Calculated properties

Formula  Symmetry  Theory  Remark  Average volume per atom [Å³/atom]  measured
Nb3B4  Immm  rev-vdW-DF2  -  10  volume 10.97 Å³/atom (diffraction)
Ta  Im-3m  RPBE  -  19  volume 18.06 Å³/atom (diffraction)
AlB2-type ScB2  P6/mmm  rev-vdW-DF2  -  10  volume 10.08 Å³/atom (diffraction)
B2 ZnSc  -  rev-vdW-DF2  -  18  volume 18.80 Å³/atom (diffraction)
V2H  C2/m  rev-vdW-DF2  -  9  -
CrB-type ScSi  Cmcm  rev-vdW-DF2  -  18  -
Al2Hf3  P4_2/mnm  rev-vdW-DF2  -  20  -
Al  Fm-3m  RPBE  -  17  volume 16.60 Å³/atom (diffraction)
ScBr3  R-3  rev-vdW-DF2  has imaginary modes  30  -
ZnBr2  I4_1/acd  rev-vdW-DF2  -  30  volume 29.42 Å³/atom (diffraction)
rock-salt VN  Fm-3m  rev-vdW-DF2  has imaginary modes  9  volume 8.77 Å³/atom (diffraction)
Ta3Si  P42/n  rev-vdW-DF2  -  17  -
Al23V4  P6_3/mmc  rev-vdW-DF2  -  16  -
pyrite-type SiP2  Pa-3  rev-vdW-DF2  -  16  volume 15.36 Å³/atom (diffraction)